Computed values

Crystal & Space group & System & Functional & Remark & Result & measured \\
\hline
AgHg₂AlTe₄ & I-42m, No. 121 & - & HSE06 hybrid DFT & - & calculated Eg^dir 0.97 eV & - \\
Sc₆Mg₅Hg & Cmmm, No. 65 & - & r2SCAN+rVV10 & the magnetic order is undecided & largest atomic magnetic moment 0.21 μB; μ0M 0.05 T; magnitude of the spin polarisation P at the Fermi energy 19 %; energy of the lowest non-ferromagnetic order relative to the ferromagnetic state 3 meV per magnetic atom & - \\
Li₅Cu₂Ni₃O₁₀ & P-1, No. 2 & (010) facet & r2SCAN meta-GGA & - & E_surf 1.37 J/m^2 & - \\
Fe3GaGe2 & P6/mmm & - & r2SCAN meta-GGA & - & bulk modulus B0 128 GPa & - \\
Co₂InGe & Fm-3m, No. 225 & - & r2SCAN meta-GGA & - & lowest E_f (antisite pair) -0.76 eV & - \\
Nd₄TiSn₃O₁₄ & R-3m, No. 166 & (10-14) facet & r2SCAN meta-GGA & - & E_surf 1.41 J/m^2 & - \\
CaCuVO₄ & Cmcm, No. 63 & - & r2SCAN meta-GGA & - & theoretical density 4.05 g/cm3; energy above the convex hull of competing phases 49 meV/atom; atomization energy per atom 5.56 eV per atom & - \\
FeCd3In8Sn4As16 & I-4m2 & (116) surface & r2SCAN+rVV10 & - & E_surf 0.77 J/m^2 & - \\
RuVTe₃ & P2₁/m, No. 11 & - & r2SCAN+rVV10 & - & volume 25.3 Å³/atom & - \\
In₂GeI₈ & C2/m, No. 12 & (110) facet & r2SCAN+rVV10 & - & ΔE_ads(CO) with the XC functional of this run -0.121 eV; CO bond distance in the adsorbed state 1.127 Å & - \\
Nb3As & P42/n & - & r2SCAN+rVV10 & - & volume 17.2 Å³/atom & volume = 17.22 Å³/atom (diffraction) \\
TaNbTc2 & Fm-3m & - & r2SCAN meta-GGA & - & bulk modulus B0 263 GPa & - \\
NaBa₃IrO₆ & R-3c, No. 167 & - & r2SCAN meta-GGA & - & E_form -2.25 eV per atom & - \\
BaZn₂Si₂O₇ & Cmcm, No. 63 & - & r2SCAN+rVV10 & - & bulk modulus B0 95 GPa & - \\
HfZr₃O & Pm-3m, No. 221 & - & r2SCAN meta-GGA & - & theoretical density 8.34 g/cm3; energy above the convex hull of competing phases 40 meV/atom; atomization energy per atom 6.44 eV per atom; electronic density of states at the Fermi level N(EF) 0.68 per eV per atom & - \\
KLaS₄ & P4/nbm, No. 125 & - & the study of doping limits (r2SCAN+rVV10, against HSE06's band edges) & - & E_CBM − E_pin for n-type doping 1.12 eV; p-type dopability limit above the valence band edge -0.40 eV; min(n-type doping limit below CBM, p-type doping limit above VBM) -0.40 eV & - \\
Zn₃TeSe₂ & Cc, No. 9 & germanium on the selenium site & the study of a defect (r2SCAN+rVV10, along one configuration coordinate) & - & FWHM of the defect emission band at room temperature 0.31 eV; Huang-Rhys factor of the defect 15.9 & - \\
Fe₂Co₄GaSi & R-3m, No. 166 & (0001) facet & r2SCAN meta-GGA & - & E_surf 2.65 J/m^2 & - \\
Y2ZrO5 & Pnma & - & r2SCAN meta-GGA & - & E_form -3.82 eV per atom & - \\
Zr2Ni3Ge4 & Cmce & - & DFT (PBEsol) & - & E_form -0.68 eV per atom & - \\
BaIrAs & P2₁3, No. 198 & - & r2SCAN+rVV10 & - & lowest E_f (antisite pair) 2.16 eV & - \\
indium monoxide & I4/mmm, No. 139 & - & r2SCAN meta-GGA & - & E_form -1.55 eV per atom & - \\
Pt₃SnBi₅ & P31m, No. 157 & - & r2SCAN meta-GGA & - & bulk modulus B0 50 GPa & - \\
AgAlGeSe₄ & I-4, No. 82 & neutral selenium vacancy & r2SCAN meta-GGA & - & M_tot(with vacancy) − M_tot(pristine) 0.00 μB & - \\
LaGaTeO₆ & P-31c, No. 163 & - & r2SCAN+rVV10 & - & bulk modulus B0 149 GPa & - \\
Cu₂HgSnSeS₃ & Cm, No. 8 & - & r2SCAN meta-GGA & - & theoretical density 5.83 g/cm3; energy above the convex hull of competing phases 26 meV/atom; atomization energy per atom 3.23 eV per atom; electronic density of states at the Fermi level N(EF) 0.00 per eV per atom & - \\
YZrGa & I4/mmm, No. 139 & - & DFT (PBEsol) & - & volume 22.9 Å³/atom & - \\
aluminum arsenite & Pnma, No. 62 & - & HSE06+D3 & - & E_form -1.99 eV per atom & - \\
Ti₄SiN₃ & P6₃/mmc, No. 194 & - & r2SCAN meta-GGA & - & r2SCAN electron-phonon resistivity at room temperature in the lowest-resistivity direction 35.71 micro-ohm cm; resistivity anisotropy ρ_max/ρ_min (r2SCAN) 1.11; ρph(77 K) from Ziman's formula with r2SCAN 2.96 micro-ohm cm; temperature coefficient of the phonon-limited resistivity at room temperature in r2SCAN 0.439 % per K; r2SCAN Drude scattering time τ at room temperature 7.1 fs; intraband plasma energy at the r2SCAN level 4.33 eV & - \\
Zr₈O₃N & C2/m, No. 12 & - & r2SCAN meta-GGA & - & elongation of the equilibrium crystal habit 1.11; equilibrium morphology flatness 1.01; area-averaged γ of the equilibrium crystal shape (ECS) 1.758 J/m^2; formation energy E_f of 5 nm NPs -1.547 eV per atom; sphericity Ψ of the equilibrium particle shape 0.92 & - \\
Sc8As4S3 & C2/m & - & r2SCAN meta-GGA & - & elongation of the equilibrium crystal habit 1.06; equilibrium morphology flatness 1; area-averaged γ of the equilibrium crystal shape (ECS) 0.706 J/m^2; formation energy E_f of 5 nm NPs -1.555 eV per atom; sphericity Ψ of the equilibrium particle shape 0.81 & - \\
InSbSe₃ & Pnma, No. 62 & - & HSE06 hybrid DFT & - & calculated Eg^dir 1.79 eV; calculated fundamental gap including spin–orbit effects 1.55 eV & band gap = 0.92 eV (optical measurement) \\